First-principles data

formula; symmetry; case; method; remark; result; measured
rhombohedral perovskite lanthanum aluminate; -; -; GGA-PBE; -; calculated band gap Eg 3.9 eV; band gap 5.6 eV (single crystal, optical measurement)
Ta3CN2; Imm2, No. 44; -; MACE-MPA-0 (machine-learned potential); -; V/N 12 Å^3/atom; -
TiCoCu2; P4mm, No. 99; -; GGA-PBE; -; V/N 13 Å^3/atom; -
MoFe2Al; Fm-3m, No. 225; -; r²SCAN; doubtful: the cell isn't fully relaxed; "DOS near EF (about ±0.2 eV) 1.060 states/eV per atom; mean Fermi speed 2.537 10⁵ m/s; spin polarization around the Fermi energy -22.56 %; largest atomic spin magnetic moment 1.754 μ_B"; -
Sn2CdS3; P-3m1, No. 164; -; SevenNet-l3i5 (machine-learned potential); -; V/N 24 Å^3/atom; -
YGaN2; P4/mmm, No. 123; -; PET-MAD-S 1.6 (machine-learned potential); -; min. optical phonon freq. at Γ (imag. as negative) -244.8 cm^-1; -
Si3GeN4SeO; P1; -; GGA-PBE; -; V/N 13 Å^3/atom; -
Ti2CrMoAl12; P4/mmm, No. 123; +2.25% uniaxial deformation along [100]; GGA-PBEsol; -; magnetic moment 0.1 μB/atom; -
PbNbCSn; P3m1, No. 156; at 1 GPa; GGA-PBE; doubtful; mean Fermi speed 3.841 10⁵ m/s; -
ordered Hf0.5Zr0.5Br2Cl2; P2, No. 3; -; LDA; -; calculated direct band gap 2.829 eV; -
Si2CGe; P-4m2; -; PBEsol+SOC; -; DOS near EF (about ±0.2 eV) 0.131 states/eV per atom; -
chalcopyrite copper gallium diselenide; -; at 4 GPa; r²SCAN; -; min. optical phonon freq. at Γ (imag. as negative) 60.82 cm^-1; -
ordered CdSe0.375Te0.625; Pm, No. 6; -1.2% uniaxial deformation along [010]; LDA; -; "strain-induced change in total energy 0.691 meV atom⁻¹; uniaxial stress (+ tensile, − compressive) -0.541 GPa"; -
wurtzite BeO; P63mc; -3% uniaxial strain along [0001]; GGA-PBEsol; -; low-frequency dielectric constant 7; unstrained BeO (P63mc): static permittivity 6.4 (298 K, at 10 GHz)
Ga6P5As; P3m1; -; GGA-PBE; -; V/N 21 Å^3/atom; -
Cd2SSe; P3m1; -; Stillinger-Weber (force field); -; V/N 26 Å^3/atom; -
CoFe; Pm-3m, No. 221; -; r²SCAN; -; "DOS near EF (about ±0.2 eV) 0.396 states/eV per atom; spin polarization around the Fermi energy -32.27 %; largest atomic spin magnetic moment 2.995 μ_B"; ordered moment 2.9 μB (for Fe)
manganese aluminum; Pm-3m, No. 221; +4.5% [110]/[001] shear strain; GGA-PBEsol; -; magnetic moment 0.9 μB/atom; -
ordered In0.5Al0.5P; P-4m2, No. 115; -; GGA-PBEsol; -; V/N 23 Å^3/atom; -
MnPdPtNi; Pmmm; at 4 GPa; GGA-PBE; -; "longest Pt–neighbour distance in the first coordination sphere 2.718 angstrom; volumetric strain -2.136 %"; -
Ge4SSe2Te; Pm; -; rev-vdW-DF2; -; conduction-band effective mass 0.25 mₑ; -
NbW2MoS8; P3m1, No. 156; -1.5% isotropic strain within the (0001) plane; r²SCAN+D3(BJ); -; "DOS near EF (about ±0.4 eV) 0.194 states/eV per atom; strain-induced change in total energy 7.813 meV atom⁻¹; mean in-plane stress (negative in compression) -4.556 GPa"; -
Sr2HfRuO6; I4/m, No. 87; -; GGA-PBE; -; ΔHf -2.6 eV per atom; -
Li2HgSn; F-43m, No. 216; -; GGA-PBEsol; doubtful; "DOS near EF (about ±0.2 eV) 0.115 states/eV per atom; direction-averaged Drude plasma frequency 3.547 eV"; -